At the PBEsol level, ScZr4Ru3 (space group P4/mmm) shows a net magnetization of 0.00 μB per atom.

According to HSE06, barium tetraborate (space group R32) has a computed band gap of 6.17 eV.

According to r²SCAN with spin-orbit coupling, ordered TiSe0.5S1.5 (space group P-3m1) has an E_inv (r2SCAN, negative for inverted bands) of -0.10 eV.

According to r2SCAN, ScHf5C6 (space group P4/mmm) has a volume of 12.5 Å^3/atom.

At the r2SCAN level, SrCaAl2Nb2O10 (space group Pc) shows a net magnetization of 0.00 μB per atom.

At the phonons alone in r²SCAN, at 300 K level, Nb3Mo4 (space group R-3m) (spin-orbit: if heavy) shows a phonon-limited electrical resistivity at 300 K (r2SCAN, including any spin-orbit correction) of 5.04 μΩ cm and an electron mean free path λ at 300 K (r2SCAN, with any SOC correction) of 18.4 nm.

In experiments on NaZnSb (P4/nmm), the thermal conductivity is 1.5 W/(m K) (polycrystal, 100% dense, 295 K, less the electrons' part, total less Wiedemann-Franz part). According to Boltzmann equation in the hybrid HSE06, sodium zinc antimonide (space group Pnma) has a proportion of lattice thermal conductivity due to interband phonon tunnelling at 300 K (Boltzmann transport, HSE06) of 12.00 %, a ratio of κL along the most conductive direction to that along the least conductive at 300 K (Boltzmann transport, HSE06) of 1.67, a lattice contribution to the thermal conductivity at 300 K, minimized over direction (Boltzmann equation, HSE06 hybrid functional) of 1.06 W/mK, a HSE06-BTE average phonon linewidth normalized by frequency at 300 K of 2.90 % and an average lattice thermal conductivity at 300 K (HSE06) of 1.52 W/mK.

At the r2SCAN level, Sc2BeSi3 (space group P6/mmm) shows a net magnetization of 0.00 μB per atom.